With vdW-DF3-opt2, we obtain for V$_2$Nb$_2$CN$_3$ (space group #10) a formation energy of -1.1 eV per atom.
With PET-OMAD-S (machine-learned potential), we obtain for PbHgS$_2$ (space group #115) (at 2 GPa) (remark: without LO-TO splitting) a highest zone-center phonon of 261 cm⁻¹.
With HSEsol, we obtain for Ru$_2$CaSrSi$_2$ (space group #99) a density of states within about 0.4 eV of the Fermi level of 0.259 states/eV per atom.
With vdW-DF3-opt2, we obtain for dilead silicate (space group #139) a computed smallest direct gap of 2.137 eV.
Calculations on BiBaSbO$_6$ (space group #149) with r2SCAN meta-GGA yield an electron effective mass of 0.51 electron masses.
With HSE06 hybrid DFT, we obtain for MoLi$_3$O$_3$F$_3$ (space group #146) (at 6 GPa) a computed band gap of 5.7 eV.
With HSE06 hybrid DFT, we obtain for TlNaTe$_2$ (space group #115) a computed smallest direct gap of 0.696 eV.
With DFT (PBEsol), we obtain for Ni$_6$BSn$_2$ (space group #225) a lowest optical phonon at the zone centre (negative if imaginary) of 96.67 cm⁻¹, an electron-phonon coupling constant λ of 0.275 and an electrons' mean free path at 300 K of 5.846 nm.
Calculations on YIn$_3$Sb$_2$Te$_6$ (space group #8) with PET-OMAD-S (machine-learned potential) yield a transverse speed of sound in a polycrystal of 1.473 km/s and an elastic Debye temperature of 153.9 K.
With DFT (PBEsol), we obtain for Mg2Sn2P3As (space group C2) (+0.75% biaxial strain in the (001) plane) a volume of 26 Å³ per atom.
Calculations on RhTi$_2$C (space group #194) with MACE-MPA-0 (machine-learned potential) yield a shear modulus (Hill average) of 66.34 GPa, a Young's modulus (Hill average) of 177.3 GPa, an elastic constant C11 of 288.5 GPa, an elastic constant C12 of 115.0 GPa, an elastic constant C13 of 121.6 GPa and an elastic constant C33 of 334.9 GPa.
Calculations on LiNaTeO$_4$ (space group #82) (+0.8% uniaxial strain along [110]) with DFT (PBEsol) yield a volume of 16 Å³ per atom.
Calculations on Al$_2$GaInP$_4$ (space group #38) with WC yield a volume of 22 Å³ per atom.
Calculations on ScBiSbInO$_6$ (space group #146) (at 2 GPa) with DD-PBE0 yield a computed band gap of 4.5 eV.
With MACE-MPA-0 (machine-learned potential), we obtain for orthorhombic ruthenium diboride a volume of 9 Å³ per atom. Measurements on it find a volume of 8.97 Å³/atom (diffraction).
With r2SCAN meta-GGA, we obtain for CdYSi (space group #189) a volume of 21 Å³ per atom.
With N12, we obtain for IrCdKH$_6$ (space group #216) a formation energy of 0.0 eV per atom.
With DFT (PBEsol), we obtain for Al5AsSb4 (space group I-4m2) a computed band gap of 0.9 eV.
With DFT (PBEsol), we obtain for indium(II) sulfide (space group #58) (-3% biaxial strain in the (010) plane) (remark: doubtful: it relaxed to a cell whose proportions differ from the given one's by over 8%) an energy relative to the unstrained cell of 8.026 meV/atom and a mean in-plane stress, positive in tension of -1.884 GPa.
With PET-MAD-S 1.6 (machine-learned potential), we obtain for SnSi (space group F-43m) a mean lattice thermal conductivity at 300 K of 51.01 W/(m K) and a mean lattice thermal conductivity at 300 K with a single isotope of each element of 58.23 W/(m K).
Calculations on Cd$_2$SiTe$_4$ (space group #121) with PET-MAD-S 1.6+D3(BJ) (machine-learned potential) yield a formation energy of -0.3 eV per atom.
With PET-OMat-S (machine-learned potential), we obtain for GaAl2B2N5 (space group Imm2) a volume of 9 Å³ per atom.
Calculations on silver(I) iodate (space group #160) with r2SCAN meta-GGA yield a volume of 18 Å³ per atom. Measurements on AgIO3 (Pca21) find a volume of 15.94 Å³/atom (diffraction).
Calculations on ZnSnPb$_2$Te$_4$ (space group #6) with MACE-MPA-0 (machine-learned potential) yield a bulk modulus of 14 GPa.